Calculations on Zr₂InC MAX phase with r2SCAN+D3 yield an elastic stiffness coefficient c33 of 242 GPa, an elastic stiffness coefficient c44 of 82.3 GPa and an elastic stiffness coefficient c66 of 102 GPa.

With HSE06, we obtain for zinc-blende indium(III) arsenide in F4̄3m a formation energy of -0.4 eV per atom. Experimentally, InAs (F-43m) has a formation enthalpy of -57.7 kJ/mol (zincblende, 300 K).

With PBE, we obtain for rock-salt yttrium mononitride in Fm3̄m a calculated Eg^dir of 0.60 eV. Measurements on YN (Fm-3m) find a smallest direct gap of 1.45 eV (powder, optical absorption edge).

Calculations on Magnéli phase W₁₀O₂₉ with revPBE yield a unit-cell parameter a of 12.314 Å, a cell length b of 3.813 Å, a c lattice constant of 24.021 Å and a unit-cell angle β of 94.71 deg. Experimentally, it has a = 12.08, b = 3.782, c = 23.62 Å (polycrystal, powder X-ray diffraction, on the paper's own axes).